formula	space group	case	functional	remark	result	measured
Li₃N (lithium nitride)	P6₃/m, hexagonal	-	HSE06	-	volume 10 Å³ per atom	Li3N (P6/mmm): volume 11.36 Å³/atom (diffraction)
Ta₁₅W₄₈Cu intermetallic	Im3̄m, cubic	spin-unpolarized	r2SCAN	-	volume 16 Å³ per atom	-
Sc₂NiGe₆ (scandium nickel germanide)	Cmce, orthorhombic	-	r2SCAN	-	energy of formation -0.5 eV per atom	-
Ba₃NiScSiO₄	P4/nmm, tetragonal	-	r2SCAN+rVV10	-	volume 18 Å³ per atom	-
KLaTe₂ (potassium lanthanum telluride)	R3̄m, rhombohedral	(0001)-oriented surface	r2SCAN	may be polar	surface energy 0.8 J/m²	-
Mo₃Te₃I (21̄1̄3) surface	R3̄, rhombohedral	-	r2SCAN	-	work function 4.8 eV	-
Ga2TaSbO8	Imm2	-	HSE06 with spin-orbit coupling where it matters, over all directions	-	mean electron mass 0.43 electron masses	-
Li₂Mg₃ZrO₆ (lithium magnesium zirconium oxide)	C2/m, monoclinic	-	HSE06	-	volume 10 Å³ per atom	-
Na₃CuNb₂Sb₂O₁₂	P1̄, triclinic	-	HSE06	-	calculated least direct gap 1.34 eV	-
MgSc₄Al₆O₁₆ (magnesium scandium aluminum oxide)	C2/m, monoclinic	-	PBE0	-	net moment 0.0 μB per atom	-
Li₃Ti₃Ta₅Ir₈Si₈ (111) surface	Pmm2, orthorhombic	-	r2SCAN	may be polar	surface energy 2.3 J/m²	-
Mg₂₂SnTe₂₄ (magnesium tin telluride)	Pmm2, orthorhombic	(010)-oriented surface	r2SCAN	-	surface energy 0.4 J/m²	-